Simulation summary

formula  space group  system  theory  remark  result  experiment
hexagonal Co-Pt-Cu compound CoPtCu6  P-6m2  -  r2SCAN+rVV10  -  electronic density of states near the Fermi level (within about 0.2 eV) 0.481 states/eV per atom; spin polarization near the Fermi level -37.29 %; highest spin magnetic moment among all atomic sites 1.895 Bohr magnetons  -
α′-Ag3In  Pm-3m  +1.6% biaxial strain in the (111) plane  r2SCAN+D4  -  electronic density of states near the Fermi level (within about 0.2 eV) 0.289 states/eV per atom; mean Fermi velocity ⟨v_F⟩ 12.60 10⁵ m/s; mean in-plane stress σ_∥ (positive = tensile) 1.708 GPa  -
monoclinic tin antimonide Sn5Sb  Cm  [010], [100] shear strain component = +2.25%  DFT (PBE)  -  electronic density of states near the Fermi level (within about 0.2 eV) 0.519 states/eV per atom; energy difference ΔE with respect to the unstrained lattice 0.960 meV atom⁻¹; stress in shear 0.424 GPa  -
rhombohedral lithium osmate  R-3c  +3% isotropic strain within the (0001) plane  DFT (r2SCAN)  -  electronic density of states near the Fermi level (within about 0.2 eV) 0.510 states/eV per atom; energy difference ΔE with respect to the unstrained lattice 15.78 meV atom⁻¹; mean in-plane stress σ_∥ (positive = tensile) 8.451 GPa  -
MgCuSn  F-43m  -  DFT (PBEsol)  -  electronic density of states near the Fermi level (within about 0.2 eV) 0.337 states/eV per atom; mean Fermi velocity ⟨v_F⟩ 10.07 10⁵ m/s; VRH shear modulus G 39.29 GPa; Young's modulus E in the Hill approximation 99.88 GPa; C11 123.3 GPa; C12 47.44 GPa  -
cubic hafnium monophosphide  Fm-3m  -  DFT (r2SCAN)  -  electronic density of states near the Fermi level (within about 0.2 eV) 0.403 states/eV per atom; mean Fermi velocity ⟨v_F⟩ 9.121 10⁵ m/s  -
tetragonal Fe-Pd-Co compound FePdCo2  I4/mmm  -1.2% isotropic strain within the (001) plane  DFT (PBEsol)  -  electronic density of states near the Fermi level (within about 0.2 eV) 0.940 states/eV per atom; mean Fermi velocity ⟨v_F⟩ 3.257 10⁵ m/s; spin polarization near the Fermi level -69.56 %; highest spin magnetic moment among all atomic sites 2.762 Bohr magnetons; energy difference ΔE with respect to the unstrained lattice 3.162 meV atom⁻¹; mean in-plane stress σ_∥ (positive = tensile) -3.737 GPa  -
layered lithium nickel dioxide  R-3m  -  revPBE  -  electronic density of states near the Fermi level (within about 0.2 eV) 0.597 states/eV per atom; mean Fermi velocity ⟨v_F⟩ 1.615 10⁵ m/s; spin polarization near the Fermi level 100 %; highest spin magnetic moment among all atomic sites 0.793 Bohr magnetons  -
tantalum(IV) selenide  -  atomically thin sheet  AM05  -  electronic density of states near the Fermi level (within about 0.2 eV) 0.806 states/eV per atom  -
A15 Ti3Pt  -  -  LAK  -  electronic density of states near the Fermi level (within about 0.2 eV) 1.137 states/eV per atom  -
Ca2TiGeAs4  I-4  -  DFT (PBEsol)  doubtful  electronic density of states near the Fermi level (within about 0.2 eV) 0.108 states/eV per atom  -
In3Sn  Cmmm  +0.75% biaxial strain in the (010) plane  revPBE  -  electronic density of states near the Fermi level (within about 0.2 eV) 0.472 states/eV per atom; mean Fermi velocity ⟨v_F⟩ 9.618 10⁵ m/s  -
tetragonal Pd-Ni-Ga-Al compound PdNiGaAl  P4mm  -  DFT (PBEsol)  -  electronic density of states near the Fermi level (within about 0.2 eV) 0.367 states/eV per atom; mean Fermi velocity ⟨v_F⟩ 7.981 10⁵ m/s  -
trigonal InBNAs  P3m1  -  DFT (PBEsol)  -  electronic density of states near the Fermi level (within about 0.2 eV) 0.376 states/eV per atom  -
rock-salt cadmium(II) telluride  Fm-3m  -  DFT (PBEsol)  -  electronic density of states near the Fermi level (within about 0.2 eV) 0.449 states/eV per atom; mean Fermi velocity ⟨v_F⟩ 5.568 10⁵ m/s  -
WMoPt2  Pm  +1.5% uniaxial strain along [001]  DFT (r2SCAN)  -  electronic density of states near the Fermi level (within about 0.2 eV) 0.723 states/eV per atom; energy difference ΔE with respect to the unstrained lattice 3.305 meV atom⁻¹; σ_uniaxial (tensile > 0) 4.483 GPa  -
monoclinic NbSnS2Se2  Cm  [010], [100] shear strain component = +1.8%  PBE+D3(BJ)  -  electronic density of states near the Fermi level (within about 0.2 eV) 0.397 states/eV per atom; energy difference ΔE with respect to the unstrained lattice 0.679 meV atom⁻¹; stress in shear 0.445 GPa  -
orthorhombic TaVSiGe  Pmm2  -  DFT (PBE)  -  electronic density of states near the Fermi level (within about 0.2 eV) 0.492 states/eV per atom  -
cubic Ta-Ag compound TaAg3  Pm-3m  uniaxial strain ∥ [111]: +3%  AM05  -  electronic density of states near the Fermi level (within about 0.2 eV) 1.817 states/eV per atom; σ_uniaxial (tensile > 0) 4.653 GPa  -
L12 Fe3Pt  Pm-3m  +2% uniaxial strain along [001]  DFT (PBE)  -  electronic density of states near the Fermi level (within about 0.2 eV) 1.117 states/eV per atom; spin polarization near the Fermi level -42.63 %; highest spin magnetic moment among all atomic sites 2.624 Bohr magnetons  unstrained Fe3Pt (Pm-3m): ordered moment = 2.7 μB (for Fe)
orthorhombic Pt-Ga compound Pt5Ga3  Cmmm  10 GPa  DFT (PBE)  -  electronic density of states near the Fermi level (within about 0.2 eV) 0.333 states/eV per atom  -
orthorhombic Ca-La-Sn compound Ca3La3Sn2  Pmmm  -4.5% isotropic strain within the (001) plane  optB88-vdW  -  electronic density of states near the Fermi level (within about 0.2 eV) 0.940 states/eV per atom; energy difference ΔE with respect to the unstrained lattice 34.21 meV atom⁻¹; mean in-plane stress σ_∥ (positive = tensile) -3.985 GPa  -
rhombohedral HfNbCSi  R3m  -  DFT (PBE)  -  electronic density of states near the Fermi level (within about 0.2 eV) 0.644 states/eV per atom; mean Fermi velocity ⟨v_F⟩ 3.777 10⁵ m/s  -
cubic indium(II) selenide  F-43m  -  PBE+D3(BJ)  -  electronic density of states near the Fermi level (within about 0.2 eV) 0.594 states/eV per atom; mean Fermi velocity ⟨v_F⟩ 4.785 10⁵ m/s; relative total energy (R3m phase taken as zero) 259.3 meV atom⁻¹  -
rhombohedral Sn2SiC  R3m  6 GPa  rVV10  -  electronic density of states near the Fermi level (within about 0.2 eV) 0.389 states/eV per atom; mean Fermi velocity ⟨v_F⟩ 7.273 10⁵ m/s  -
monoclinic iron zinc germanide Fe6ZnGe  P2/m  -  DFT (LDA)  -  electronic density of states near the Fermi level (within about 0.2 eV) 0.626 states/eV per atom; spin polarization near the Fermi level -9.07 %; highest spin magnetic moment among all atomic sites 2.481 Bohr magnetons  -
orthorhombic zirconium ruthenium niobium nitride ZrRu2Nb2N5  Imm2  -  DFT (r2SCAN)  -  electronic density of states near the Fermi level (within about 0.2 eV) 0.461 states/eV per atom  -
tetragonal Cu-Pt compound CuPt  P4/mmm  -  DFT (PBEsol)  -  electronic density of states near the Fermi level (within about 0.2 eV) 0.944 states/eV per atom; mean Fermi velocity ⟨v_F⟩ 3.977 10⁵ m/s  -
δ-titanium(II) hydride  Fm-3m  3 GPa  rev-vdW-DF2  -  electronic density of states near the Fermi level (within about 0.2 eV) 0.570 states/eV per atom; mean Fermi velocity ⟨v_F⟩ 1.936 10⁵ m/s  -
monoclinic titanium monoaluminide  P2/m  -  r2SCAN+rVV10  -  electronic density of states near the Fermi level (within about 0.2 eV) 0.653 states/eV per atom  -
tetragonal Ta-Re compound TaRe2  I4/mmm  -  DFT (LDA)  -  electronic density of states near the Fermi level (within about 0.2 eV) 0.674 states/eV per atom; mean Fermi velocity ⟨v_F⟩ 6.556 10⁵ m/s  -
orthorhombic TaNbGe2Si4  Pmmm  2.5 GPa  DFT (PBE)  -  electronic density of states near the Fermi level (within about 0.2 eV) 0.385 states/eV per atom  -